1. initially bare bixbyite In2O3(111), after adsorbing 5.1 HBr per nm², 1.78 nm² cell: r²SCAN+rVV10 (remark: a rebuilt layer, which a real surface needn't reach) modification-induced vacuum level shift, measured against the potential deep inside the slab 0.86 eV
2. gaseous Ta(NtBu)(NMe2), name: (tert-butylimido)(dimethylamido)tantalum: binary-encounter-Bethe (BEB) theory on G0W0 levels//ωB97X-D3(BJ) (remark: not checked against measurements) total cross section for ionization by electron impact at 8 eV 1.03 Å², total cross section for ionization by electron impact at 10 eV 2.35 Å², total cross section for ionization by electron impact at 12 eV 3.95 Å², total cross section for ionization by electron impact at 15 eV 7.23 Å², total cross section for ionization by electron impact at 20 eV 13.6 Å², total cross section for ionization by electron impact at 30 eV 22.2 Å²
3. regular Si–O bond near the interface in a HfO₂/SiO₂/Si(110) stack, 1.0 Å into the amorphous SiO2 from interface 1, the upper (110) face of Si against SiO2, total charge 0, reaction: among the atoms of Si-O + H2O, a step that breaks O-H and forms O-H, O-Hf and Si-O: HSE06 + transition-state theory with a kT/h prefactor (remark: one path at one site in one model; a more direct path may be much lower; an end point may not be fully relaxed; may include a change elsewhere in the stack; not checked against measurements) base-10 logarithm of the zero-point-corrected forward rate in s⁻¹ at 125 °C 5.7, base-10 logarithm of the zero-point-corrected forward rate in s⁻¹ at 400 °C 8.8, log10 of the reverse-reaction rate per second with zero-point vibrational energy correction, 125 °C 10.0, log10 of the reverse-reaction rate per second with zero-point vibrational energy correction, 400 °C 11.4
4. O vacancy close to the Si(110)/SiO₂ interface, distance to interface 1 = 2.4 Å, in a-SiO₂, Si coordination number 2: HSE (remark: one site in one model; not converged with the cell's size; this method missed its lab check) effective Hubbard correlation energy U of the defect at charge +1 -2.72 eV
5. Pt₃Ti (space group Pm3̄m), (111) facet, L1₂, 15.8 Å slab, relaxed 1×1 cell, cleaved between planes 2.26 Å apart, mixed Pt–Ti termination on both faces: r²SCAN vacuum work function 5.26 eV; vs experiment: work function 5.02 eV (single crystal, (111) face, ultraviolet photoelectron spectroscopy)
6. uncovered (111) face of platinum, C atom (in CH3; bonded to 3 H, and to Pt of the surface; one of 3 alike) of the adsorbed product of the step AlMe2* → AlMe* + Me* (earlier: AlMe3 monomer dissociates at its bond to Me), coverage 0.94 × 10¹⁴ cm⁻²: PBEsol ΔSCF on r²SCAN+rVV10 geometries (remark: its lab check passed, but had no case like this; one Me had left the Al atom beforehand, which the equation doesn't show; the program warned about the relaxation's electronic state; the product may have lower forms) C 1s binding energy (referenced to the Fermi level, calibrated to one measured line) 282.95 eV
7. GaN (gallium nitride) (space group P6₃mc), primary knock-on gallium atom, WZ, PKA coordinated by 4 N, 192 atoms, 0 K, recoil ≈3° off a bond axis and toward that neighbor, 3° to a PKA→bonded neighbor vector, 108° to c, impact parameter b = 0.1 Å for N 1.9 Å downrange, single run, E_PKA = 27.1 eV: PBEsol on r²SCAN geometries (remark: not checked against measurements) total formation energy of the relaxed residual defects 13.06 eV
8. β-Si₃N₄(0001) surface terminated with 6.0 NH₂ and 6.0 NH per nm², band of the N-C stretch of CH2 bonded to C and N (mixed with the C-C stretch of CH3 bonded to C; rock of CH3 bonded to C; the lower in wavenumber of 2 such; one mode per cell) at the reacting site before the step N-Hf(NH2)(NEtMe)2* + NH3 → N-Hf(NH2)2(NEtMe)* + HNEtMe (earlier: Hf(NEtMe)4 binds at N-H and loses NEtMe as HNEtMe, then NH3 replaces the grafted group's NEtMe with NH2, releasing HNEtMe), simulation cell of 1.5 nm²: GGA-PBEsol (remark: not checked against measurements) I_IR per cell (E ⊥ surface) 1.3 km/mol
9. Si_B-doped cubic BN (F-43m) at 6.25% B-site occupancy (5.3×10^21 cm^-3), neutral dopants arranged periodically, fixed undoped r2SCAN cell, without spin-orbit interaction: TASK on r²SCAN geometries (remark: the same calculation in HSE06 missed its lab check) electron optical mass (pristine host, rigid-band model, same carrier concentration) 0.456 m₀, unscreened plasma frequency ħω_p (rigid-band model of the undoped host, same electron density) 4.01 eV
10. amorphous phase of In-Ga-Zn-O with 1:3:2 cation stoichiometry, In atom (bonded to 6 O; 2.78 Å from the defect) at an O vacancy (charge +2; the missing O was bonded to 1 In, 2 Ga and 1 Zn; nearest metals In at 2.1 Å, Zn at 2.3 Å, Ga at 2.4 Å, Ga at 2.4 Å and In at 2.8 Å): r²SCAN (remark: not checked against measurements; a learned potential made the glass; without the cell's charged background, about 0.2 eV higher per unit of positive charge; with the core hole its sign may differ) In 1s binding energy shift in the initial-state approximation, relative to the In mean in the pristine film 0.12 eV, ΔE_B(In 1s, initial state) with respect to the same site in the defect-free cell 0.08 eV
11. amorphous phase of In-Ga-Zn-O with 2:3:1 cation stoichiometry, metal with a share of the trapped electrons at an O vacancy holding one H (charge -1; with two electrons trapped on metals): HSE06 on r²SCAN geometries (remark: such values missed their lab check, which had only other elements; a learned potential made the glass; some sites may ionize in a larger cell; some sites aren't minima in HSE06; some sites include a lasting rearrangement of the glass; most sites are probably less stable than at charge +1) mean abs(C_Q) of ¹¹⁵In over 26 sites where the atom is In 264 MHz, smallest ¹¹⁵In NMR quadrupolar coupling magnitude C_Q among 26 sites where the atom in question is indium 101 MHz, maximum magnitude of the ¹¹⁵In quadrupolar coupling constant C_Q over 26 In sites 417 MHz, 1σ spread in the magnitude of C_Q(¹¹⁵In) across 26 In sites 80 MHz, mean absolute ¹¹⁵In NQCC (C_Q) for the 6 sites with 3 O in the first coordination shell 309 MHz, mean absolute ¹¹⁵In NQCC (C_Q) for the 14 sites with 4 O in the first coordination shell 255 MHz
12. gaseous PtOBr, name: bromooxoplatinum: G0W0@ωB97X-D3(BJ)//ωB97X-D3(BJ) (remark: not checked against measurements; a ground state's spin is unsure; spin-contaminated) IE of occupied level 13, numbered from the top with degenerate levels merged 14.6 eV, IE of occupied level 14, numbered from the top with degenerate levels merged 15.5 eV, IE of occupied level 15, numbered from the top with degenerate levels merged 15.8 eV, IE of occupied level 16, numbered from the top with degenerate levels merged 16.1 eV, IE of occupied level 17, numbered from the top with degenerate levels merged 24.7 eV, IE of occupied level 18, numbered from the top with degenerate levels merged 29.1 eV
13. reaction H₂* → 2 H* on F-precovered (7.2 nm⁻²), Si-terminated tetragonal WSi₂(112), A = 1.24 nm²: RPBE//rev-vdW-DF2 (remark: the surface itself rearranges; may include a further rebuilding of the surface) forward activation barrier from the adsorbed reactant 1.18 eV, reverse barrier referenced to the products adsorbed separately 1.53 eV, TS energy vs. gas-phase reactant 1.21 eV, coverage-induced shift of the transition-state energy from its clean-surface value, both relative to the gas phase 0.45 eV
14. (0001)-oriented wurtzite Al₀.₇₅Y₀.₂₅N between shorted (111)-oriented nickel electrodes, 8 cation planes, zigzag-chain ordered alloy of the minority cation, fcc Ni clamped to the film's in-plane lattice parameter, abrupt single-domain supercell, at the interface facing the tail of P: r²SCAN+rVV10 (remark: not checked against measurements) areal density of N(film)–Ni(electrode) contacts 21.5 per nm², smallest interatomic separation between film-side N and electrode-side Ni 2.02 Å, average N(film)–Ni(electrode) contact distance 2.09 Å, areal density of Al(film)–Ni(electrode) contacts 13.4 per nm², smallest interatomic separation between film-side Al and electrode-side Ni 2.52 Å, average Al(film)–Ni(electrode) contact distance 2.63 Å
15. isolated Pt adatom on single-layer MoSe₂: transition-state theory on rev-vdW-DF2 with r²SCAN+rVV10's prefactor (remark: the same calculation in r2SCAN+rVV10 missed its lab check on barriers) per-path rate constant for hopping in the lowest-barrier direction at 25 °C 970 s⁻¹, per-path rate constant for hopping in the lowest-barrier direction at 100 °C 86000 s⁻¹, per-path rate constant for hopping in the lowest-barrier direction at 250 °C 1.4e+07 s⁻¹, per-path rate constant for hopping in the lowest-barrier direction at 400 °C 2.4e+08 s⁻¹
16. clean Ti(0001) single-crystal surface, ordered monolayer of the phosphonic acid C18H39O3P (R-PO(OH)2 → RPO3H* + ½ H2, R = octadecyl), packing density 4.49 molecules/nm², 1 per supercell: optB88-vdW on rev-vdW-DF2 geometries (remark: not checked against measurements; r2SCAN+rVV10's magnetism here may be an artefact; without spin, though the layer may be magnetic) per-molecule reaction energy ΔE_r (from the uncoated surface and gaseous reactant, ΔE_r < 0 favorable) -6.05 eV
17. HfZrO₄ (HZO) (space group Pc), substitutional sulfur impurity at the oxygen site (S(O)), at an O site coordinated by 2 Hf and 2 Zr (mean distance 2.19 Å), magnetic moment 0 μB in charge state +4 and 1 μB in charge state +3, metastable configuration in charge state +3: r²SCAN (remark: it has rearranged away from the named sites; one charge is never the lowest (negative U); the carrier changes its orbital on the way; one vibration describes it poorly; such barriers missed their lab check, and real ones can be far lower) nonradiative electron capture barrier in the Marcus approximation, charge state +4 before capture 0.02 eV
18. γ-InSe (R3m) with Si on 2% of the In sites (3.4×10²⁰ cm⁻³), bulk layered crystal, periodic array of neutral dopants, site beside 3 Se and 1 In (in its layer's lower half, along z), at the undoped r2SCAN+rVV10 lattice, site symmetry 3m, no spin-orbit coupling: r²SCAN on r²SCAN+rVV10 geometries (remark: not checked against measurements; another form is close in energy, and other methods may prefer it) free-electron-to-donor ratio n/N_D 1
19. aqueous species Ag(C₂H₄NO₂)₂⁻, distorted T-shaped, singlet, ligand bound by 2 amine N and 1 carboxyl O; ligand, in any protonation state: glycinate: B3LYP-D4/C-PCM with no outer waters Ag-N(amino) bond length 2.165 Å, Ag–O_carboxyl bond distance 2.852 Å
20. non-crystalline Ga-Zn oxide of metal composition Ga:Zn = 1:2, O atom (bonded to 2 Ga and 2 Zn; 3.26 Å from the defect) at interstitial H (charge -1; as a hydroxyl; nearest metals Ga at 2.4 Å, Ga at 2.6 Å, Zn at 2.6 Å, Zn at 2.8 Å and Zn at 3.0 Å): HSE06 on r²SCAN geometries (remark: such values missed their lab check; a learned potential made the glass; metals trap two of the electrons, and in HSE06 such forms are almost never as stable as charge +1; the sign means little, as η is near 1) C_Q(¹⁷O) -1.56 MHz
21. perovskite cell of 8 CaTiO₃ units with co-substitution of 4 Ca by Nd and 4 Ti by Al, single quasirandom supercell, lattice fixed at its zero-stress parameters, P1 symmetry, a ≤ b ≤ c in pseudocubic notation, single-domain state at 0 K: LDA (remark: the same calculation in r2SCAN+rVV10 missed its lab check; the perovskite cell's tilts and polarity may come from its cation order; the cell is polar, so this may be a frozen ferroelectric's response; r2SCAN+rVV10 overestimates undoped CaTiO3's permittivity) secant permittivity along a between ±1 MV/cm 37.2, induced polarization along the a axis at 1 MV/cm for the stiffer field polarity 3.19 μC cm⁻², stored energy density at 1 MV/cm along a (stiffer field polarity) 1.58 J/cm³, polarization change ΔP along a under 1 MV/cm applied in the dielectrically softer sense 3.22 μC cm⁻², energy stored per unit volume at 1 MV/cm along a, in the more easily polarised sense 1.60 J/cm³
22. BN (boron nitride) (space group F4̄3m), carbon–vacancy defect pair (C(N)–V(N)), charge -1, spin 1/2, about Cs symmetry, nucleus: B with 3 N at 1.53 to 1.60 Å, with the most spin: DD-PBE0 on HSE06 geometries isotropic component of the boron-11 hyperfine interaction 191 MHz, dipolar hyperfine coupling T of ¹¹B (A∥ = a_iso + 2T) 20.4 MHz, spin density integrated over the atom's Voronoi cell 0.296 electrons
23. O-vacancy–2H complex near the interface of an amorphous Al₂O₃ overlayer on monolayer WSe₂, at a depth of 1.7 Å in amorphous Al₂O₃ from interface 1: r²SCAN+rVV10 (remark: one site in one model; includes a wider rearrangement of the stack; not checked against measurements) binding energy (positive if bound) relative to 2 separate atoms of interstitial H 4.8 Å into the amorphous Al2O3 (Fermi level at the VBM of monolayer WSe2) 0.62 eV
24. baddeleyite-type hafnia, indium–tantalum defect pair (In(Hf)–Ta(Hf)), q = -1, S = 1/2, approximately C1 symmetry: DD-PBE0 on HSE06 geometries spin population summed over all Hf atoms 0.07 electrons, spin population summed over all In atoms 0.01 electrons, spin population summed over all O atoms 0.25 electrons, spin population summed over all Ta atoms 0.68 electrons
25. hydroxylated (0001) surface of wurtzite ZnO with 5.6 bridging OH groups per nm², C atom (in C2H5Zn; bonded to 2 H, C and Zn) of reacted ZnEt2 (split into C2H5Zn (on O) and C2H5 (on Zn)), coverage 0.92 × 10¹⁴ cm⁻²: PBEsol ΔSCF on r²SCAN+rVV10 geometries (remark: its lab check passed, but had no case like this; the slab has an unscreened polarization field; the slab's own field lowers the top's lines by roughly 0.2 eV against the substrate's; other products may be lower) BE(C 1s) relative to E_vac of the surface prior to adsorption (single-line experimental calibration) 287.14 eV
26. uncovered (111) face of iridium, band of the C-H stretch of CH3 bonded to O (the 3rd highest in wavenumber of 3 such; one mode per cell) at the reacting site before the step OMe* + H* → MeOH (earlier: MeOH dissociates at a bond to H), simulation cell of 1.0 nm²: r²SCAN+rVV10 (remark: not checked against measurements) I_IR per cell (E ⊥ surface) 0.8 km/mol
27. GaN (P63mc) with Ti on 2.78% of the Ga sites (1.2×10²¹ cm⁻³), periodic array of neutral dopants, at the undoped r2SCAN lattice, site symmetry m: r²SCAN (remark: not checked against measurements; another form is close in energy, and other methods may prefer it; dopant states pin the Fermi level, so the carrier count is an estimate) shift of the Fermi level relative to the conduction band edge due to spin-orbit coupling (rigid-band undoped host, same electron count) 0.001 eV
28. bare AlN(101̄0) surface, ordered monolayer of the alcohol C10H5F17O (R-OH → RO* + H*, R = 1H,1H,2H,2H-perfluorodecyl, H* on a surface anion), packing density 3.24 molecules/nm², 1 per supercell: optB88-vdW on rev-vdW-DF2 geometries (remark: not checked against measurements) per-molecule reaction energy ΔE_r (from the uncoated surface and gaseous reactant, ΔE_r < 0 favorable) -4.38 eV
29. baddeleyite (zirconium dioxide), substitutional scandium impurity at the zirconium site (Sc(Zr)), charge 0, spin 1/2, about C1 symmetry, nucleus: Sc with 7 O at 2.06 to 2.35 Å, part of the defect, 2.2 Å from the atom with the most spin: r²SCAN on HSE06 geometries (remark: not checked against measurements; a lower, rearranged state exists) eQV_zz/h at the ⁴⁵Sc nucleus -12.3 MHz
30. B diffusion into the Nb(110) surface, B at 1.6 at./nm², from its strongest binding site on the surface to its strongest within 2.15 Å below it: r²SCAN+rVV10 + harmonic transition-state theory on rescaled rev-vdW-DF2 geometries and vibrations (remark: not checked against measurements) base-10 logarithm of the rate constant in s⁻¹ at 200 °C 6.0, base-10 logarithm of the rate constant in s⁻¹ at 300 °C 7.2, base-10 logarithm of the rate constant in s⁻¹ at 400 °C 8.0
31. WS2 (space group P63/mmc), 2H polytype, in tension along [0001], other stresses relaxed: r²SCAN+rVV10 gap between the layers (at 0% tensile strain) 3.117 Å, gap between the layers (at 1% tensile strain) 3.177 Å, gap between the layers (at 2.5% tensile strain) 3.268 Å, gap between the layers (at 5% tensile strain) 3.421 Å, gap between the layers (at 7.5% tensile strain) 3.575 Å, gap between the layers (at 8.8% tensile strain) 3.653 Å
32. Fe at the coincidence interface of Mo(110) with bcc Ta(110), one solute atom per 0.63 nm², matched at 9:8 surface cells, rotated by 19.5°, Ta strained by 1.1% and 1.1%: r²SCAN (remark: not checked against measurements; an idealized interface, with no sites tried inside the Ta; an atom of the conductor has entered the other material) E_seg^FS (solute on the Ta fracture surface vs. substitutional in bulk Mo, negative if bound) -1.16 eV